Calculated properties

With PBEsol, we obtain for hexagonal AlBaPb (P$\bar{6}$m2) a bulk modulus K of 35 GPa.

Calculations on trigonal GeIn$_6$N$_8$Zn (P3m1) with LDA (remark: doubtful: it includes the strain energy of another functional's geometry) yield a heat of formation of -0.20 eV atom⁻¹.

With PET-OMAD-S (machine-learned potential), we obtain for trigonal BC$_2$Hf$_2$Zr (P3m1) (-1% [0001] uniaxial strain) a mean atomic volume of 12.8 A^3/atom.

With revTPSS, we obtain for orthorhombic iron tetraboride (Pnnm) a mean atomic volume of 7.0 A^3/atom. As measured, it has a volume of 7.28 Å³/atom (diffraction).